PET-OMat-S (machine-learned potential) predicts that Hf6BSnSi (P-6) has a mean atomic volume of 19.1 A^3/atom. PET-MAD-S 1.6 (machine-learned potential) predicts that Ni2Ge (P63/mmc) (+2% biaxial strain in the (0001) plane) has a mean atomic volume of 11.8 A^3/atom. DFT-PBEsol predicts that ordered PbCdS1.75Se0.25 (Cm, No. 8) (+2.4% uniaxial strain parallel to [001]) has a mean atomic volume of 28.6 A^3/atom. DFT-PBEsol predicts that alpha-gallium nitride (-0.75% biaxial strain parallel to (0001)) has a mean atomic volume of 11.2 A^3/atom. In the lab, unstrained GaN (P63mc) shows a volume of 11.52 Å³/atom (diffraction). DFT-PBE predicts that SrPbTi2O6 (Fm-3m) (+1.5% uniaxial strain along [111]) has a mean atomic volume of 12.5 A^3/atom. DFT-PBE predicts that wurtzite lithium chloride has a mean atomic volume of 20.9 A^3/atom. In the lab, LiCl (Fm-3m) shows a volume of 17.00 Å³/atom (diffraction). DFT (LDA) gives Al2PBr (R-3m, No. 166) (under 1.5 GPa pressure) a mean atomic volume of 19.1 A^3/atom. DFT-PBEsol predicts that FeSi-type ruthenium monosilicide (P213, No. 198) (+2.4% biaxial strain parallel to (001)) has a mean atomic volume of 13.2 A^3/atom. DFT-PBE predicts that Ta6TiSiC4 (P-6m2, No. 187) has a mean atomic volume of 13.4 A^3/atom. DFT (LDA) gives InGa2AlSb4 (Cm) (at 1.5 GPa) a mean atomic volume of 28.9 A^3/atom. MACE-MPA-0+D3(BJ) (machine-learned potential) gives Ba2ScTaO6 (barium scandium tantalum oxide) (Pmm2, No. 25) a mean atomic volume of 14.3 A^3/atom. PBE+D3(BJ) predicts that ScBN2 (R3, No. 146) has a mean atomic volume of 11.7 A^3/atom.